Simulation summary

Hf2As3 [P4/nmm], (111) surface by r²SCAN+rVV10 => E$_{vac}$ − E$_F$ 4.3 eV
Zn$_3$Ag(21$\bar{3}$0) [P6$_3$/mmc] by r2SCAN => surface energy γ 0.9 J m⁻²
Re$_4$PS$_8$Br$_2$ [P$\bar{1}$] by vdW-DF-cx => density 6.05 g/cm³, energy relative to competing phases 18 meV per atom
Lu2CrSbO7 [Imma] by r²SCAN+U => bulk elastic modulus 200 GPa
OsTmH$_5$ [Cmcm] by full matrix elements in PBEsol, on HSE06's bands => electron mobility calculated with full electron–phonon matrix elements 30 cm2/V·s
Al$_2$ZnGeSb$_4$ [I$\bar{4}$2m], temperature: 300, mass of: Zn, mass: 200.6 by Boltzmann equation in r²SCAN, with Zn's mass set to 200.6 => average lattice thermal conductivity at 300 K (BTE, r2SCAN) with the atomic mass of one element changed 10.75 W/m-K, maximum directional κ$_L$ at 300 K from the r2SCAN phonon Boltzmann transport equation with one element's mass modified 11.22 W/m-K, minimum over directions of the lattice thermal conductivity κ$_l$ at 300 K from r2SCAN Boltzmann transport with mass substitution on one element 9.81 W/m-K, r2SCAN-BTE phonon thermal conductivity anisotropy factor (highest/lowest direction) at 300 K after changing the atomic mass of one element 1.14, r2SCAN BTE isotope-pure κ$_{ph}$ at T = 300 K, averaged over directions, with one element assigned a different mass 11.57 W/m-K, mean relative phonon linewidth at 300 K (BTE, r2SCAN, one element's mass changed) 0.53 %
PtSrH$_4$ [Immm] by r²SCAN+rVV10 => bulk elastic modulus 45 GPa
SiC [P42/mnm] by HSE06 => average volume per atom 11 Å^3/atom; vs observed: SiC (R3m): volume = 10.36 Å³/atom (diffraction)